Crystal	Symmetry	Case	Functional	Remark	Result	measured
InF₃	R3̄c	-	HSE06+D3	-	ΔEf -2.65 eV/atom	formation enthalpy -1189.9 kJ/mol, or -3.0831 eV/atom (298 K)
SnSbF₇	P1̄	-	r²SCAN	-	B0 18 GPa	-
Ca₁₀(O₂)(PO₄)₆	P3̄	-	HSE	-	ΔEf -2.96 eV/atom	-
Li₂Sm₂Ge₃	Cmcm	-	r²SCAN	4f moments left out	magnetization M 0.00 μB/atom	-
Cs₂CaF₄	I4/mmm	-	an estimate of Ce³⁺'s light (PBEsol ΔSCF and a learned potential's force constants)	-	estimated Stokes shift for trivalent cerium 0.24 eV; estimated spectral width of each of the two luminescence bands of trivalent cerium at 300 K 197 meV	-
Nb4W9Se26	P-62c	(0001) surface	r²SCAN+rVV10	-	surface energy γ 0.17 J m-2	-
RuRh₄Pd₂	R3̄m	(0001) facet	GGA-PBEsol	-	work function φ 5.23 eV	-
Li2PbO2	I4/mmm	-	HSE	-	computed minimum direct energy gap 2.75 eV; computed electronic band gap Eg with SOC included 2.52 eV	-
Pb₂WO₅	Cc	-	r²SCAN+rVV10	-	crystallographic density Dx 9.60 g/cm³; E_compound − E_competing phases 11 meV per atom; cohesion energy 5.50 eV/atom	-
NaMn4B4	P42/n	-	r²SCAN	-	magnetization M 0.98 μB/atom	-
Ta₂ReAu₂	I4/mmm	(001) facet, slab: large	RPBE	-	RPBE adsorption energy of H -0.08 eV; RPBE adsorption energy of Cl -0.53 eV; RPBE adsorption energy difference E_ads(H) − E_ads(Cl) 0.46 eV	-
Mg₃Pd₄Sb	Im3̄m	-	r²SCAN	-	B0 116 GPa	-
W₄CoB₄	C2/m	(311̄) facet, without spin polarization	r²SCAN	-	surface energy γ 3.01 J m-2	-
W4GeP3	Pm	-	SCAN	-	magnetization M 0.00 μB/atom	-
Rb₁₃K₄CuC₁₈O₁₈N₁₈	C2	-	r²SCAN	-	cell volume per atom 15.8 Å^3/atom	-
Ni₅Zn₃GaAs	Cm	-	HSE	-	computed E_gap 0.00 eV	-